First-principles data

ordered CoNiGe0.5Si1.5 in Amm2, No. 38 by DFT (PBEsol) → volume 11 Å³/atom
Ca3MgO4 in Pm-3m, No. 221 by DFT (PBEsol) → volume 13 Å³/atom
ordered InSb0.5As0.5 in P-4m2, No. 115 by DFT (PBE) → volume 33 Å³/atom
BCV in P-6m2, No. 187 by PET-OMat-S (machine-learned potential) → volume 8 Å³/atom
ordered Hf0.25Zr0.75N in Pm-3m, No. 221 by DFT (PBEsol) → volume 12 Å³/atom
AlGa6O12Sc in P1, No. 1 by r2SCAN meta-GGA → volume 11 Å³/atom
Cd2SSe in R3m by Stillinger-Weber (force field) → volume 26 Å³/atom
CoGePtSi in P21, No. 4 by DFT (PBEsol) → volume 14 Å³/atom
ordered Ta0.75Nb0.25Cr2 in P3m1, No. 156 by r2SCAN meta-GGA → volume 14 Å³/atom
Ni in Fm-3m, No. 225 by MEAM (force field) → volume 11 Å³/atom; vs expt.: volume = 10.94 Å³/atom (diffraction)
osbornite (NTi) by MEAM (force field) → volume 10 Å³/atom; vs expt.: volume = 9.51 Å³/atom (diffraction)
HfWN2 in P-6 by SevenNet-0 (machine-learned potential) → volume 12 Å³/atom
BrCdS2Sb in C2/m, No. 12 by DFT (PBE) → volume 26 Å³/atom; vs expt.: volume = 24.56 Å³/atom (293 K, diffraction)
Nb2Si6Ta in C222, No. 21 by DFT (PBE) → volume 15 Å³/atom
GePtZr in F-43m, No. 216 by PET-OMat-S (machine-learned potential) → volume 20 Å³/atom; vs expt.: GePtZr (Pnma): volume = 16.91 Å³/atom (295 K, diffraction)
GaAlN2 in R3m by PET-OMat-S (machine-learned potential) → volume 11 Å³/atom
Ag2Al3Co2 in Cm, No. 8 by DFT (PBE) → volume 15 Å³/atom
normal spinel In2MgS4 by PET-MAD-S 1.6 (machine-learned potential) → volume 22 Å³/atom; vs expt.: volume = 21.80 Å³/atom (diffraction)
Ta3Mo in P4/mmm by DFT-LDA → volume 17 Å³/atom
B2Ga4P3Sb3 in P1, No. 1 by DFT-LDA → volume 20 Å³/atom
O3Y2 in Pbcn, No. 60 by MACE-MPA-0 (machine-learned potential) → volume 14 Å³/atom; vs expt.: O3Y2 (Ia-3): volume = 14.87 Å³/atom (diffraction)
HfTiO4 in I-4m2 by SevenNet-0+D3(BJ) (machine-learned potential) → volume 13 Å³/atom
ScPO4 in I-4 by SevenNet-l3i5 (machine-learned potential) → volume 22 Å³/atom; vs expt.: ScPO4 (I41/amd): volume = 10.50 Å³/atom (diffraction)
AsO8PY2 in I-4m2, No. 119 by DFT (PBEsol) → volume 13 Å³/atom